Calculated properties

| Formula | Symmetry | System | expt. | Method | Remark | Result |
|---|---|---|---|---|---|---|
| 2H-tungsten(IV) selenide | - | - | highest zone-centre phonon 310 cm⁻¹ (resonant Raman scattering) | rVV10 | without LO-TO splitting | ω_max(Γ) 289 1/cm |
| B7NP6 | I-4m2 | -2.4% uniaxial strain along [001] | - | MGGAC | - | calculated E_gap 1.0 eV |
| Sc2In3YN6 | C2/m | - | - | PET-OMAD-S (machine-learned potential) | - | GH 93.53 GPa; isotropic Young's modulus in the Voigt–Reuss–Hill (VRH) scheme 238.8 GPa; ν_VRH 0.277; longitudinal sound velocity vl (polycrystalline) 6.677 km s⁻¹; shear sound speed (polycrystalline) 3.711 km s⁻¹; ΘD (elastic) 532.0 K |
| Ga2Al2BAs5 | R3m | - | - | DFT-PBEsol | - | lowest q = 0 optical phonon frequency ν_opt (minus sign if imaginary) 43.90 1/cm; lattice thermal conductivity (κxx + κyy + κzz)/3 at 300 K 15.78 W/(m·K); κph(300 K) perpendicular to the c axis 17.67 W/(m·K); isotropic average of the lattice thermal conductivity tensor at 300 K in the absence of isotopic disorder 15.95 W/(m·K) |